DFT results

Formula; Symmetry; Case; experimental value; Theory; Volume per atom [Å³/atom]
ordered Sn0.5Si0.5O2; Cmmm, orthorhombic; -; -; DFT-PBEsol; 9.9
Pb2ZrTiO6; Pmm2; at 10 GPa; -; DFT-r2SCAN; 12.9
CsMgBr3; P63/mmc, hexagonal; -; -; PBE+D3; 33.7
TaPt3S6Se2; P2/m, monoclinic; -; -; PBE+D3(BJ); 18.9
Sc2YAlSb4; Pmmm, orthorhombic; P = 5 GPa; -; SCAN; 24.3
CdHgS2; Pmm2; -2% biaxial strain in the (100) plane; -; PET-OMat-S (machine-learned potential); 26.0
InAlS3; R3c; -2% biaxial strain in the (0001) plane; -; DFT-PBEsol; 18.8
Cu2Ta2P3Cl3; Amm2, orthorhombic; -; -; DFT-PBE; 18.2
Sn2CGe; Pmm2, orthorhombic; P = 3 GPa; -; DFT-PBEsol; 20.4
rutile MgF2; -; -1.5% [100] uniaxial strain; unstrained MgF2 (P42/mnm): volume = 10.88 Å³/atom (diffraction); PBE+D3; 11.1
Ti2Fe4SnC; P4/mmm, tetragonal; -3.6% (100) biaxial strain; -; DFT-r2SCAN; 11.1
SrPbTi2O6; Pmm2, orthorhombic; -0.75% (010) biaxial strain; -; CHGNet 0.3.0 (machine-learned potential); 12.8
TaNbO4; Pmmm; -; -; DFT-PBEsol; 11.6
In2TeSe; R3m; -; -; PBE+D3(BJ); 32.1
GaB3SbAs3; R3m, rhombohedral; ordered, space group Cm, 50% unlike pairs; -; MACE-MPA-0 (machine-learned potential); 17.1
YSc3AlN5; R3m; -; -; MACE-MPA-0 (machine-learned potential); 11.5